Calculated properties

* IrSn$_2$ (Fm-3m): r2SCAN meta-GGA volume 22 Å³ per atom; vs expt.: volume 21.22 Å³/atom (diffraction)
* Cu2In3 (P-3m1): N12 volume 19 Å³ per atom
* Pb$_2$TeCl$_2$ (R-3m): rVV10 volume 33 Å³ per atom
* HfSb2 (I4/mcm): DFT (PBEsol) volume 23 Å³ per atom; vs expt.: HfSb2 (Pnnm): volume 24.00 Å³/atom (diffraction)
* Pd$_2$Cd$_5$Ag (Cmmm): PET-OMat-S (machine-learned potential) (remark: doubtful: it relaxed to a cell whose proportions differ from the given one's by over 8%) volume 19 Å³ per atom
* In4AlN2As3 (R3m): MS1 volume 22 Å³ per atom
* Au$_2$CdI$_4$ (I-42m): LDA+SOC volume 33 Å³ per atom
* ordered Mg$_{0.5}$Zn$_{0.5}$O (P3m1), -2% biaxial strain in the (0001) plane: PET-OMat-S (machine-learned potential) volume 12 Å³ per atom